Relaxed structures from a DFT study of GaAs (F-43m) with Hg on 6.25% of the Ga sites (1.4×10²¹ cm⁻³); periodic array of neutral dopants, at the undoped r2SCAN lattice

They can include metastable forms, forms that only their symmetry keeps from distorting, and reference structures, such as a clean host or a free molecule. Many lattices were held, and may come from another functional.

A doped cell (Ga15HgAs16), relaxed in r2SCAN on the undoped crystal's lattice:
{"group": "I-43m", "cell": {"a": 11.336}, "sites": [["As", "8c", 0.1314, 0.1314, 0.1314], ["As", "24g", 0.1235, 0.1235, 0.6259], ["Ga", "6b", 0, 0, 0.5], ["Ga", "24g", 0.0016, 0.2516, 0.2516], ["Hg", "2a", 0, 0, 0]]}
